Calculated properties

MoZr2HfC4 [#8] | GGA-PBEsol | formation energy -0.26 eV per atom
Ta2W2GeSi7 [Imm2], 1 + 1 superlattice | r²SCAN | density 9.770 g/cm³ | mean distance to the nearest neighbour 2.633 Å | lattice constant a 4.610 Å | lattice constant b 9.209 Å | lattice constant c 7.998 Å | mean distance from W to its 10 nearest neighbours 2.661 Å
Cu2RbCsS4 [#12], 2 + 2 superlattice | r²SCAN | formation energy -0.70 eV per atom
anatase TiO2 [I41/amd] | GGA-PBE | volume 11.7 Å³ per atom [expt.: volume = 11.36 Å³/atom (diffraction)]